{"formula": "η2-AlCu", "xc": "EAM (force field)", "average volume per atom [Å^3/atom]": 13.4, "expt.": "volume 14.03 Å³/atom (diffraction)"}
{"formula": "NaAgCl2", "sg": "P4/mmm", "xc": "PBEsol", "lattice parameter along the a axis [angstrom]": 3.891, "lattice parameter c [angstrom]": 5.487}
{"formula": "Se2S7", "sg": "P1", "case": "As_Se defect (site 2 of 2), with 12.5% arsenic", "xc": "PBE+D3(BJ)", "lattice parameter along the a axis [angstrom]": 6.216, "b-axis lattice constant [angstrom]": 6.247, "lattice parameter c [angstrom]": 6.261, "mean dopant-site bond length (CN = 2) [angstrom]": 2.286, "ΔV/V (per-atom volumes) [%]": -0.045}
{"formula": "TaW", "case": "(010) thin film, approx. thickness: 9 Å, orientation: {110} (parent cubic basis), substitution: Mo for outermost Ta", "xc": "PBEsol", "electronic DOS in a window of about ±0.2 eV centered on the Fermi energy [states/eV per atom]": 0.703}
{"formula": "hexagonal CuS", "case": "neutral V_S defect (4-fold site), 36-atom simulation cell", "xc": "PBEsol", "electronic DOS in a window of about ±0.4 eV centered on the Fermi energy [states/eV per atom]": 0.427}
{"formula": "TaWS4", "case": "free-standing 2D crystal", "xc": "revPBE", "electronic DOS in a window of about ±0.4 eV centered on the Fermi energy [states/eV per atom]": 0.404}
{"formula": "MoPAs", "sg": "Cmc2_1", "case": "(110) face, slab thickness = 12.4 Å", "xc": "PBE", "surface formation energy [J/m2]": 1.61}
{"formula": "RuCuAl4", "sg": "R-3m", "case": "(11-20) face, slab thickness = 4.1 Å", "xc": "revPBE", "calculated E_gap [eV]": 0.00}
{"formula": "Mg3H2Cl4", "sg": "I4/mmm", "case": "(100) face, slab thickness = 3.6 Å", "xc": "PBE+D3", "calculated E_gap [eV]": 4.07}
{"formula": "Sn2GeSi", "sg": "P3m1", "case": "neutral Sn_Ge defect (next to 1 Ge and 3 Sn), 32-atom simulation cell", "xc": "r²SCAN", "electronic DOS in a window of about ±0.4 eV centered on the Fermi energy [states/eV per atom]": 0.113}
{"formula": "CuPt-ordered In2PAs", "case": "(11-20) face, slab thickness = 8.5 Å", "xc": "PBE0@PBE", "calculated Eg (direct) [eV]": 2.314}
{"formula": "Zn2PBr", "sg": "P3m1", "xc": "PBE+D3(BJ)", "K0 [GPa]": 37}
{"formula": "Si5C3", "sg": "Pm", "case": "neutral V_Si defect (site 3 of 5), 32-atom simulation cell", "xc": "PBEsol+D3(BJ)", "electronic DOS in a window of about ±0.4 eV centered on the Fermi energy [states/eV per atom]": 0.114}
{"formula": "Mo2SSe3", "sg": "P3m1", "case": "neutral V_Mo defect (next to 3 S and 3 Se), 24-atom simulation cell", "xc": "r2SCAN+D3(BJ)", "mean radial shift ⟨Δr⟩ of the defect's first neighbours (negative if inward) [angstrom]": -0.002, "maximum host-atom displacement [angstrom]": 0.129}
{"formula": "chalcopyrite CuGaSe2", "case": "(110) face, slab thickness = 8.0 Å", "xc": "PBEsol", "electron affinity (EA) [eV]": 4.23, "expt.": "CuGaSe2 (I-42d): electron affinity 4 eV"}
{"formula": "MgTe", "sg": "P6_422", "case": "neutral V_Te defect, 24-atom simulation cell", "xc": "PBE", "calculated widest gap in the density of states around EF [eV]": 0.615, "calculated HOMO-LUMO gap [eV]": 0.615, "expt.": "undoped MgTe (phase not stated): band gap 3.5 eV (approximate)"}
{"formula": "NbWS4", "case": "sheet", "xc": "r²SCAN", "electronic DOS in a window of about ±0.4 eV centered on the Fermi energy [states/eV per atom]": 0.410}
{"formula": "beta-FeB", "sg": "Pnma", "case": "(001) face, slab thickness = 4.0 Å", "xc": "PBE", "electronic DOS in a window of about ±0.2 eV centered on the Fermi energy [states/eV per atom]": 0.369, "spin polarisation of the electronic states near the Fermi level [%]": -43.45, "max. atomic spin moment ms [Bohr magnetons]": 2.348}
{"formula": "monoclinic ZrO2", "sg": "P21/c", "case": "(010) surface, 7.8 Å film", "xc": "HSE06@PBE", "ionization potential [eV]": 4.85}
{"formula": "CGe4Si7", "sg": "Cm", "case": "neutral V_Si defect (site 1 of 7), 36-atom simulation cell", "xc": "LDA", "electronic DOS in a window of about ±0.4 eV centered on the Fermi energy [states/eV per atom]": 0.183}
{"formula": "Hf2TiC3", "sg": "P-3m1", "case": "neutral V_Ti defect, supercell size: 24 atoms, reference: pure elements", "xc": "PBE", "E_form [eV]": 8.90}
{"formula": "LiF", "case": "(001) face, slab thickness = 10.0 Å", "xc": "rSCAN", "remark": "doubtful: it includes the strain energy of another functional's geometry", "surface formation energy [J/m2]": 0.45, "expt.": "LiF (Fm-3m): surface energy 0.34 J/m² (single crystal, solid-vapour)"}
{"formula": "LaPd2As2", "sg": "I4/mmm", "case": "(100) face, slab thickness = 8.7 Å", "xc": "optB86b-vdW", "WF [eV]": 4.12}
{"formula": "Mn2CdSi", "sg": "P4/mmm", "xc": "PET-OMat-S (machine-learned potential)", "C44 [GPa]": 65.43, "VRH Poisson's ratio": 0.386, "longitudinal wave speed cL in a polycrystal [km s⁻¹]": 4.532, "polycrystalline shear wave velocity [km s⁻¹]": 1.951, "Debye temperature ΘD from the average sound velocity [K]": 272.1}